Compound & Space group & System & Theory & Bulk modulus [GPa] & experiment \\
\hline
ThAl3 & P63/mmc & - & DFT-r2SCAN & 89 & - \\
MgZr3N & Pm-3m & - & DFT-r2SCAN & 133 & - \\
Pr12Ni6Ge & Im-3 & - & DFT-r2SCAN & 47 & - \\
TmTaO4 & P2/c & - & r2SCAN+rVV10 & 170 & - \\
AgZn2AlSe4 & I-42m & - & DFT-r2SCAN & 63 & - \\
Be2TeSe & P-4m2 & - & r2SCAN+rVV10 & 69 & - \\
K2TiTeS2 & Cmcm & - & r2SCAN+rVV10 & 27 & - \\
B2CS & I-42d & - & r2SCAN+rVV10 & 222 & - \\
Pt8Ga & I4/mmm & - & DFT-r2SCAN & 260 & - \\
Li3Pd4Sb & Im-3m & - & r2SCAN+rVV10 & 108 & - \\
naquite (FeSi) & - & - & DFT-r2SCAN & 197 & bulk modulus 178 GPa (X-ray diffraction in a diamond anvil cell) \\
Mg2GaSn & Amm2 & - & r2SCAN+rVV10 & 51 & - \\
Ti3AlC & Pm-3m & ISPIN = 1 & DFT-r2SCAN & 162 & Ti3AlC (Pm-3m): bulk modulus 140.4 GPa (powder) \\
CoSb3 skutterudite & - & - & r2SCAN+rVV10 & 96 & bulk modulus 84 GPa (skutterudite) \\
Zr5TaC6 & C2/m & - & DFT-r2SCAN & 248 & - \\
Ti2ZnGe3 & Amm2 & - & DFT-PBEsol & 122 & - \\
Sc2Pt3Si2 & Pbam & - & DFT-r2SCAN & 179 & - \\
half-Heusler MgPdSb & - & - & DFT-PBEsol & 90 & - \\
Cu2CoSiO5 & C2/m & - & r2SCAN+U & 122 & - \\
CuSiAsS & R3m & - & r2SCAN+rVV10 & 88 & - \\
Sr6Mg23 & Fm-3m & - & DFT-r2SCAN & 30 & - \\
BiTiNbO6 & Pna21 & - & DFT-r2SCAN & 137 & - \\
Ba2In2O5 & Ima2 & - & r2SCAN+rVV10 & 107 & - \\
Li3TaO4 & P2/c & - & DFT-r2SCAN & 101 & - \\